Simulation summary

PBEsol predicts that Ta3NbSn2S12 [P1, #1] has a volume of 22.0 Å³ per atom.

PBEsol predicts that Ca2VO4 [Pbam, #55] (NM calculation) has a volume of 11.6 Å³ per atom.

rSCAN gives ZnTe (zinc telluride) [P63/mmc, #194] a volume of 23.7 Å³ per atom. Experimentally, ZnTe (F-43m) has a volume of 28.22 Å³/atom (diffraction).

PBEsol gives NbW2Mo8 [C2/m, #12] a volume of 15.6 Å³ per atom.

HSE06 predicts that CdHg3Zn4Se8 [P3m1, #156] ((10-10) in-plane biaxial strain of -0.8%) has a volume of 26.0 Å³ per atom.

vdW-DF2 predicts that A15 trivanadium silicide [Pm-3n, #223] (uniaxial strain ε = +1.5% along [111]) has a volume of 13.6 Å³ per atom. When unstrained V3Si (Pm-3n) is measured, the volume is 13.03 Å³/atom (diffraction).

PBEsol gives Ni2SnSb [P-6m2, #187] a volume of 16.7 Å³ per atom.

PBEsol gives LiTaO3 (lithium metatantalate) [Fd-3m, #227] a volume of 13.7 Å³ per atom. As measured, LiTaO3 (R3c) has a volume of 10.57 Å³/atom (293 K, diffraction).

r²SCAN predicts that Sr6AsP2At3 [C2/m, #12] (ordering with C2/m symmetry, 67% of pairs unlike) has a volume of 36.5 Å³ per atom.

BEEF-vdW predicts that Ru4RhNi [P3m1, #156] (external pressure of 2.5 GPa) has a volume of 13.5 Å³ per atom.

rev-vdW-DF2 predicts that HfNb2MoS8 [Imm2, #44] has a volume of 19.5 Å³ per atom.

r²SCAN predicts that Ca3SiO [Imma, #74] has a volume of 20.9 Å³ per atom. In the lab, Ca3SiO (Pnma) shows a volume of 20.98 Å³/atom (diffraction).

SevenNet-0 (machine-learned potential) predicts that InNi5 [P-62m] has a volume of 12.2 Å³ per atom.

MACE-MPA-0 (machine-learned potential) predicts that Sb2S3 (diantimony trisulfide) [Fddd, #70] has a volume of 29.0 Å³ per atom. In the lab, Sb2S3 (Pnma) shows a volume of 24.22 Å³/atom (128 K, diffraction).

rVV10 gives ordered Hf0.5Ti0.5Se2 [C2/c, #15] a volume of 24.2 Å³ per atom.

N12 gives Li2ReS3 [R-3c] a volume of 14.1 Å³ per atom.